Calculations on rhombohedral intermetallic Co4Ni3 (R-3m, rhombohedral) with r2SCAN+rVV10 yield an atomic volume of 10 Å3/atom.

With r2SCAN+rVV10, we obtain for olivine Mg2GeO4 an atomic volume of 11 Å3/atom. In the lab, Mg2GeO4 (Fd-3m) shows a volume of 10.01 Å³/atom (diffraction).

Calculations on PdSeO4 (C2/c) with r2SCAN+U yield an atomic volume of 15 Å3/atom.

Calculations on orthorhombic TaIBr4 (Pmmn, orthorhombic) with DFT-r2SCAN yield an atomic volume of 42 Å3/atom.

With DFT-r2SCAN, we obtain for barite-type MnBaO4 an atomic volume of 15 Å3/atom. In the lab, it shows a volume of 15.10 Å³/atom (diffraction).

With r2SCAN+U, we obtain for α-quartz BeF2 (P3121) an atomic volume of 11 Å3/atom. As measured, BeF2 (P3121) has a volume of 11.21 Å³/atom (100 K, diffraction).

Calculations on hexagonal titanium lead carbide Ti2PbC (P63/mmc, hexagonal) with DFT-r2SCAN yield an atomic volume of 16 Å3/atom.

Calculations on monoclinic Hg3TeSe2 (Cc, monoclinic) with r2SCAN+rVV10 yield an atomic volume of 31 Å3/atom.

Calculations on orthorhombic iron oxide Fe3O4 (Imma, orthorhombic) with r2SCAN+U yield an atomic volume of 11 Å3/atom. Experiment gives Fe3O4 (Fd-3m) a volume of 10.53 Å³/atom (8 K, diffraction).

With DFT-r2SCAN, we obtain for orthorhombic Hf3CAs (Cmcm, orthorhombic) an atomic volume of 17 Å3/atom.

With rev-vdW-DF2, we obtain for Ho2SBr2 (R-3m) an atomic volume of 25 Å3/atom.

Calculations on orthorhombic intermetallic ErTl (Cmcm, orthorhombic) with DFT-r2SCAN yield an atomic volume of 27 Å3/atom. In the lab, ErTl (Pm-3m) shows a volume of 25.41 Å³/atom (diffraction).

Calculations on Ba2SmInSe5 (Cmc21) with r2SCAN+rVV10 yield an atomic volume of 30 Å3/atom. In experiments on it, the volume is 29.67 Å³/atom (153 K, diffraction).

Calculations on thortveitite-type Cd2As2O7 (C2/m) with r2SCANh yield an atomic volume of 14 Å3/atom. Experiment gives Cd2As2O7 (C2/m) a volume of 13.55 Å³/atom (293 K, diffraction).

With DFT-r2SCAN, we obtain for cubic intermetallic PdGa (P213, cubic) an atomic volume of 15 Å3/atom. Experiment gives PdGa (P213) a volume of 14.68 Å³/atom (295 K, diffraction).

Calculations on tetragonal sodium rhenium fluoride NaReF6 (P42/mcm, tetragonal) with DFT-r2SCAN yield an atomic volume of 13 Å3/atom.

Calculations on monoclinic barium rhodium silicide BaRh2Si9 (C2/c, monoclinic) with DFT-r2SCAN yield an atomic volume of 17 Å3/atom.

With DFT-r2SCAN, we obtain for trigonal thallium titanium telluride TlTi3Te6 (P-3m1, trigonal) an atomic volume of 29 Å3/atom.

With r2SCAN+rVV10, we obtain for monoclinic calcium lanthanum gallium sulfide CaLaGa3S7 (P21, monoclinic) an atomic volume of 24 Å3/atom.

With r2SCANh, we obtain for rhombohedral ordered MgSe0.5S0.5 (R-3m, rhombohedral) an atomic volume of 19 Å3/atom.

With DFT-r2SCAN, we obtain for orthorhombic intermetallic BaAuSn (Imm2, orthorhombic) an atomic volume of 29 Å3/atom.

With DFT-r2SCAN, we obtain for orthorhombic intermetallic Cu2Al (Cmcm, orthorhombic) an atomic volume of 12 Å3/atom.

With r2SCAN+rVV10, we obtain for orthorhombic intermetallic NaBaSn2 (Pnma, orthorhombic) an atomic volume of 34 Å3/atom.

Calculations on Heusler AlHfCu2 (Fm-3m, cubic) with DFT-r2SCAN yield an atomic volume of 15 Å3/atom.

Calculations on cubic pyrochlore Nb2Ca2O7 with DFT-HSE06 yield an atomic volume of 13 Å3/atom. In the lab, it shows a volume of 12.56 Å³/atom (diffraction).

With r2SCAN+rVV10, we obtain for monoclinic cesium titanium oxide Cs2Ti4O9 (C2/m, monoclinic) an atomic volume of 15 Å3/atom.

With DFT-r2SCAN, we obtain for monoclinic niobium vanadium carbide Nb2V2C3 (C2/m, monoclinic) an atomic volume of 11 Å3/atom.

Calculations on VS (P63/mmc) with DFT-r2SCAN yield an atomic volume of 16 Å3/atom. Experimentally, it has a volume of 14.21 Å³/atom (diffraction).

With DFT-r2SCAN, we obtain for rhombohedral sodium yttrium selenide NaYSe2 (R-3m, rhombohedral) an atomic volume of 26 Å3/atom.

Calculations on KLuO2 (R-3m) with DFT-HSE06 yield an atomic volume of 15 Å3/atom.

With DFT-r2SCAN, we obtain for Li2BaGeTe4 (I-42m) an atomic volume of 32 Å3/atom.

Calculations on ScMgTl (P63/mmc) with DFT-r2SCAN yield an atomic volume of 22 Å3/atom.